Computed values

compound & space group & case & method & remark & result & lab value \\
\hline
InSc2N3 & Cmcm, No. 63 & - & DFT (LDA) & doubtful: it includes the strain energy of another functional's geometry & formation energy -1.56 eV per atom & - \\
Co5Ni & Pm & - & DFT-r2SCAN & doubtful: two programs disagree under PBEsol & extinction coefficient at 589 nm 4.913; extinction coefficient at 193 nm 1.411 & - \\
W2Nb2S5Se3 & P1, No. 1 & selenium-site bromine (Br_{Se}) (site 1 of 3), substituted fraction x = 1/6 & r2SCAN+rVV10 & - & lattice constant a 3.300 Å; lattice constant b 5.714 Å; lattice constant c 12.83 Å; mean distance from the doped site to its 3 nearest neighbours 2.604 Å; change in volume per atom -1.588 % & - \\
Ca3Pd4Al4 & I-42m & Pt substituting for Pd, 1 in 12 & DFT (LDA) & doubtful: it includes the strain energy of another functional's geometry & substitution energy -0.59 eV & - \\
rhombohedral graphite (carbon) & R-3m, No. 166 & substitutional germanium atom (Ge_{C}), substituted fraction x = 1/50 & DFT-HSE06 & - & calculated widest gap near the Fermi level 0.397 eV; calculated gap between filled and empty levels 0.397 eV & undoped C (diamond, Fd-3m): band gap = 5.5 eV \\
FeY8Sb3Te2Se2 & C2/m, No. 12 & - & SevenNet-l3i5 (machine-learned potential) & - & bulk modulus 54 GPa & - \\
InTe & R-3m & sheet, 2 layers & optB86b-vdW & - & electron effective mass 0.12 electron masses & - \\
Ge9C (11-20) & R3m, No. 160 & d_slab = 7.8 Å & DFT-r2SCAN & doubtful: the gap is so narrow that the bands may be crossed or inverted & calculated smallest direct gap 0.068 eV & - \\
Ga5In3N8 & Pm, No. 6 & neutral vacancy on the gallium sublattice (V_{Ga}) (site 4 of 5), pure-element reservoirs, 32-atom supercell & r2SCAN+D3(BJ) & - & formation energy 7.49 eV & - \\
inverse Heusler Mn2CoGe & F-43m & (110) surface, 8.0 Å film & vdW-DF-cx & doubtful & work function 4.43 eV & - \\
Mo5V3N8 & P2/m, No. 10 & neutral vanadium antisite on the molybdenum site (site 1 of 4), pure-element reservoirs, 32-atom supercell & DFT-PBEsol & - & formation energy -1.48 eV & - \\
SiSn & P4322 & (001) surface, 11.9 Å film, hydrogen-capped & DFT-r2SCAN & - & electron affinity 3.73 eV & - \\
TaVCSi & P-3m1, No. 164 & neutral interstitial tantalum (Ta_{i}), pure-element reservoirs, 32-atom supercell & MS0 & doubtful: it includes the strain energy of another functional's geometry & formation energy 2.99 eV & - \\
RuNi8 & I4/mmm & neutral Ru-on-Ni antisite (next to 11 Ni and 1 Ru), 27-atom cell & r2SCAN+rVV10 & - & density of states within about 0.4 eV of the Fermi level 0.988 states/eV per atom; spin polarisation near the Fermi level -44.96 %; largest spin moment on one atom 1.541 μB & - \\
Au3Ca2Sr (101) & P4/mmm, No. 123 & d_slab = 13.8 Å & rev-vdW-DF2 & - & work function 3.33 eV & - \\
PdNb8 & I4/mmm, No. 139 & - & MACE-MPA-0 (machine-learned potential) & - & formation energy -0.08 eV per atom & - \\
HoNi2Ge2 & I4/mmm & (100) surface, 4.0 Å film & DFT-PBEsol & not the ground state & magnetic moment 0.70 μB per atom & - \\
Ni2Co & - & (001)-cut slab, ~12 Å slab cut parallel to {111} of the cubic parent structure, with Pt occupying the outermost Ni sites & DFT-HSE06 & - & density of states within about 0.2 eV of the Fermi level 0.253 states/eV per atom; spin polarisation near the Fermi level -22.20 %; largest spin moment on one atom 2.119 μB & - \\
BiSnAu2In (010) & C2/m, No. 12 & d_slab = 6.7 Å & DFT-PBEsol & doubtful & density of states within about 0.2 eV of the Fermi level 0.369 states/eV per atom & - \\
Al3MnZr3Si2 (10-10) & P-62m, No. 189 & d_slab = 11.4 Å & DFT-r2SCAN & - & surface energy 1.66 J/m² & - \\
GaAu5Sc6 & Cmmm, No. 65 & - & MACE-MPA-0 (machine-learned potential) & - & shear modulus (Hill average) 39.24 GPa; Young's modulus (Hill average) 101.7 GPa; Poisson's ratio (Hill average) 0.296; longitudinal speed of sound in a polycrystal 3.815 km/s; transverse speed of sound in a polycrystal 2.055 km/s; elastic Debye temperature 252.8 K & - \\
Mo2FeCsO8 & P-3, No. 147 & - & DFT-r2SCAN & not the ground state & lattice constant a 5.563 Å; lattice constant c 8.205 Å & - \\
V2InYO8 & I-4m2, No. 119 & - & PET-MAD-S 1.6 (machine-learned potential) & doubtful: the cell is unstable against strain in DFT & elastic constant C44 13.56 GPa; Poisson's ratio (Hill average) 0.392; longitudinal speed of sound in a polycrystal 6.394 km/s; transverse speed of sound in a polycrystal 2.694 km/s; elastic Debye temperature 388.2 K & - \\
stannite HgCu2SiTe4 & - & tellurium-site sulfur (S_{Te}), substituted fraction x = 1/16 & DFT-r2SCAN & - & lattice constant a 6.121 Å; lattice constant c 11.71 Å; mean distance from the doped site to its 4 nearest neighbours 2.420 Å; change in volume per atom -2.067 % & - \\
Cr2Pd2Ag3Au & Fmmm & - & DFT-PBEsol & - & formation energy 0.13 eV per atom & - \\
SrLa2Ag2Al7 & C2/m & Cd substituting for Ag, 1 in 6 & DFT-r2SCAN & - & density of states within about 0.4 eV of the Fermi level 0.388 states/eV per atom & - \\
CuHfGe2 (100) & P4/nmm, No. 129 & d_slab = 9.4 Å & vdW-DF-cx & doubtful: it includes the strain energy of another functional's geometry & surface energy 2.06 J/m² & - \\
Pb2OF2 (100) & P42/nmc, No. 137 & d_slab = 12.3 Å & DFT-PBEsol & - & surface energy 0.31 J/m² & - \\
Ni4Pt3Fe (010) & Immm, No. 71 & d_slab = 5.6 Å & DFT-r2SCAN & - & surface energy 2.33 J/m² & - \\
ScInN2 & Pmmm & neutral N vacancy (next to 2 In and 4 Sc), 24-atom cell, from the pure elements & DFT-HSE06 & doubtful: it includes the strain energy of another functional's geometry & formation energy 3.15 eV & - \\
RuCr2V3 (110) & P4/mmm, No. 123 & d_slab = 8.2 Å & HISS & - & density of states within about 0.2 eV of the Fermi level 0.514 states/eV per atom & - \\
NiCoRu & I4mm, No. 107 & - & DFT-PBEsol & - & elastic constant C12 135.2 GPa; elastic constant C13 199.8 GPa; elastic constant C33 340.4 GPa; elastic constant C44 188.9 GPa; largest spin moment on one atom 0.839 μB; Poisson's ratio (Hill average) 0.270 & - \\